DFT results

Q: What does r²SCAN give for Sc6InGa2S3 [C2/m]?
A: The length of lattice vector a is 6.187 Å, the b-axis length is 10.72 Å, the lattice constant c is 7.438 Å, the mass per unit volume is 4.345 g/cc, the average nearest-neighbor distance is 2.634 Å and the β (conventional cell) is 106.2 degrees.

Task: estimate the r²SCAN result for Cs3RbHFBr2 [Pm].
Answer: static dielectric constant κ 8.4

Task: estimate the BEEF-vdW result for V5RuGe2 [P-4m2].
Answer: V/N 13.4 Å³/atom

Q: What does r²SCAN give for Sn2SeS3 [R-3m] ((0001) plane strained biaxially by +2.4%, remaining dimensions unchanged)?
A: The average nearest-neighbor distance is 2.619 Å, the shortest center-to-vertex distance in the Sn coordination polyhedron is 2.592 Å and the longest Sn–X distance (X = first-shell neighbor) is 2.730 Å.

Task: estimate the HSE06 result for Cu2AlGaO4 [P-3m1] (1 + 1 superlattice).
Answer: calculated band-gap energy 2.89 eV
In the lab, CuAl0.5Ga0.5O2 (alloy, R-3m) shows a band gap of 2.84 eV (optical absorption).

Task: estimate the HSEsol result for CaCu2InS4 [I-42m].
Answer: density of states within about 0.2 eV of the Fermi energy 0.211 states/eV per atom

Q: What does EAM (force field) give for CoNiCu [I4mm]?
A: The c44 is 104.3 GPa, the isotropic Poisson ratio (VRH) is 0.304, the v_L (polycrystal) is 5.316 km s⁻¹, the isotropic aggregate V_S is 2.821 km s⁻¹ and the θ_D^el is 418.6 K.

Task: estimate the PET-MAD-S 1.6 (machine-learned potential) result for ZrCu3S4 [I-42m] (remark: without LO-TO splitting).
Answer: top zone-centre optical mode 358 cm^-1

Task: estimate the SevenNet-l3i5 (machine-learned potential) result for HfAu2Mg [P4/mmm].
Answer: V/N 19.0 Å³/atom

Q: What does r²SCAN give for orthorhombic Cu2GeSe3 ((010) biaxial strain, ε = +1%)?
A: The longest Se–X distance (X = first-shell neighbor) is 2.519 Å and the ε_zz (z normal to the (010) plane) is -0.712 %.

Task: estimate the PET-OMat-S (machine-learned potential) result for TaZr2W3C3 [P3m1].
Answer: lowest Γ-point phonon frequency excluding acoustic modes (imaginary reported as negative) 38.99 cm^-1

Q: What does HISS give for Cd5HgS2Te4 [P3m1]?
A: The calculated E_g (direct) is 1.039 eV.